Simulation summary

[MS2] LiSrZrAu in F-43m: density of states within about 0.2 eV of the Fermi energy = 0.874 states/eV per atom, mean carrier speed at the Fermi energy = 2.355 10⁵ m/s
[r2SCAN+rVV10] SnZnTi2 in P4/mmm, tetragonal: density of states within about 0.2 eV of the Fermi energy = 0.672 states/eV per atom, mean carrier speed at the Fermi energy = 4.013 10⁵ m/s
[r²SCAN] SnGe3C2 in P3m1, trigonal: density of states within about 0.2 eV of the Fermi energy = 0.117 states/eV per atom
[LAK] Co2B in I4/mcm, at 8 GPa: density of states within about 0.2 eV of the Fermi energy = 0.399 states/eV per atom, spin polarization near the Fermi level = -51.87 %, highest spin magnetic moment among all atomic sites = 1.479 Bohr magnetons; vs experimental value: Co2B (tetragonal CuAl2-type, I4/mcm) at ambient pressure: ordered moment = 0.8 μB (for Co)
[r²SCAN] GaNiTi2 in P4/mmm, tetragonal, constrained to the Sc2NiGa lattice: density of states within about 0.2 eV of the Fermi energy = 0.821 states/eV per atom, mean carrier speed at the Fermi energy = 2.492 10⁵ m/s, spin polarization near the Fermi level = 14.53 %, highest spin magnetic moment among all atomic sites = 0.739 Bohr magnetons, polarization-averaged intraband plasma energy = 3.314 eV, free-carrier plasma energy in the ab plane = 3.579 eV
[TPSS] CuAuPt2 in P4/mmm, tetragonal, constrained to the Ni2AuCu lattice: density of states within about 0.2 eV of the Fermi energy = 0.716 states/eV per atom, mean carrier speed at the Fermi energy = 5.097 10⁵ m/s
[HSE06] Ba2N in P4/nmm, tetragonal, constrained to the Ba2O lattice: density of states within about 0.2 eV of the Fermi energy = 0.417 states/eV per atom
[BLYP] AlHf2N in R-3m, rhombohedral: density of states within about 0.2 eV of the Fermi energy = 0.362 states/eV per atom, mean carrier speed at the Fermi energy = 4.914 10⁵ m/s
[GGA-PBEsol] Mo2TiSiC4 in P3m1, trigonal: density of states within about 0.2 eV of the Fermi energy = 0.246 states/eV per atom, G_VRH = 54.37 GPa, E_Hill = 150.1 GPa, c11 = 298.7 GPa, c12 = 192.2 GPa, c13 = 176.6 GPa
[MS0] AuIrWV in Pmmm, orthorhombic: density of states within about 0.2 eV of the Fermi energy = 0.562 states/eV per atom, mean carrier speed at the Fermi energy = 4.417 10⁵ m/s
[r2SCAN+SOC] ZrSc2Zn2 in I4/mmm, tetragonal, constrained to the Mg2Sc2Zr lattice: density of states within about 0.2 eV of the Fermi energy = 0.885 states/eV per atom
[HSE06] ZnCaSi in I4_1md, tetragonal: density of states within about 0.2 eV of the Fermi energy = 0.305 states/eV per atom, G_VRH = 35.53 GPa, E_Hill = 88.64 GPa, c11 = 91.17 GPa, c12 = 45.17 GPa, c13 = 25.20 GPa
[SCAN+rVV10] LaCoSn5 in P4/mmm: density of states within about 0.2 eV of the Fermi energy = 0.540 states/eV per atom
[HSE06] TiLaO in P4/nmm, tetragonal: density of states within about 0.2 eV of the Fermi energy = 0.431 states/eV per atom, spin polarization near the Fermi level = -8.03 %, G_VRH = 62.20 GPa, E_Hill = 156.0 GPa, c11 = 173.3 GPa, c12 = 87.80 GPa
[r2SCAN+rVV10] PdPtNiSi3 in R3m: density of states within about 0.2 eV of the Fermi energy = 0.328 states/eV per atom
[HSE06] AlLa in Pm-3m, cubic: density of states within about 0.2 eV of the Fermi energy = 0.215 states/eV per atom, mean carrier speed at the Fermi energy = 7.008 10⁵ m/s
[GGA-PBEsol] AuCu3 in Pmm2, on the lattice of AuAg3: density of states within about 0.2 eV of the Fermi energy = 0.322 states/eV per atom, mean carrier speed at the Fermi energy = 9.057 10⁵ m/s, polarization-averaged intraband plasma energy = 7.088 eV, bulk resistivity × MFP, directional mean = 9.713 10⁻¹⁶ Ω m²
[MS-PBEl] W3Ir5 in Amm2, on the lattice of V3Ir5: density of states within about 0.2 eV of the Fermi energy = 0.496 states/eV per atom
[GGA-PBEsol] Hf4AlN4 in I4/m, tetragonal: density of states within about 0.2 eV of the Fermi energy = 0.418 states/eV per atom, G_VRH = 96.44 GPa, E_Hill = 251.3 GPa, c11 = 295.6 GPa, c12 = 213.0 GPa, c13 = 93.44 GPa
[LDA] ReB2-type RuB2 in P6_3/mmc, hexagonal: density of states within about 0.2 eV of the Fermi energy = 0.349 states/eV per atom
[WC] YCuTl5 in P4/mmm, on the lattice of YCuIn5 (remark: doubtful): density of states within about 0.2 eV of the Fermi energy = 0.492 states/eV per atom
[r²SCAN] 211 MAX phase AlTa2C, ε_biax = -2% in the (11-20) plane: density of states within about 0.2 eV of the Fermi energy = 0.294 states/eV per atom, strain-induced change in total energy = 14.26 meV atom⁻¹, mean biaxial stress (tension positive) = -8.034 GPa
[AM05] C15 NbCr2 in Fd-3m, +2.4% uniaxial strain along [110]: density of states within about 0.2 eV of the Fermi energy = 1.163 states/eV per atom
[LDA+SOC] CuPdYMg in F-43m, cubic: density of states within about 0.2 eV of the Fermi energy = 0.627 states/eV per atom, mean carrier speed at the Fermi energy = 5.763 10⁵ m/s